SnO (Pca2_1), 2D slab, 1 monolayer | HSE06 | electron affinity χ 2.4 eV [observed: SnO (P4/nmm): electron affinity 3.8 eV (printed film about 4 nm thick, UPS)]
SrNi3Al2 (P6/mmm), point defect In_Al, 1 out of 12 | vdW-DF-cx (remark: doubtful: it includes the strain energy of another functional's geometry) | substitution energy 1.0 eV
Mg2VIn3S8 (R-3m), neutral S vacancy (next to 2 In, 1 Mg and 1 V), 28-atom cell | PBEsol+DMFT | largest paramagnetic-state d-shell local moment at long times 2.943 μ_B | maximum equal-time d-shell moment 3.079 μ_B
Tl2HgSiSe4 (I-42m), neutral H interstitial, 32-atom cell | HSE06 | computed largest energy gap near the Fermi level 1.468 eV | computed energy separation between the highest filled and lowest empty states 0.000 eV
GeSeTe (P2_1/m) | r²SCAN+rVV10 | electronic density of states near the Fermi level (within about 0.2 eV) 0.040 states/eV per atom
PbSnO3 (C2/m), (100) slab, t_film = 12.6 Å | vdW-DF2 | computed minimum direct band gap 2.333 eV [observed: bulk PbSnO3 (Fd-3m): band gap 2.8 eV (powder, UV-vis diffuse reflectance)]
Ir6CoGa5 (Immm), (001) slab, t_film = 12.7 Å | PBEsol | work function 5.1 eV
Hf2Ni3CuAl2 (P3m1), (11-20) slab, t_film = 8.2 Å | r²SCAN+rVV10 | work function 4.5 eV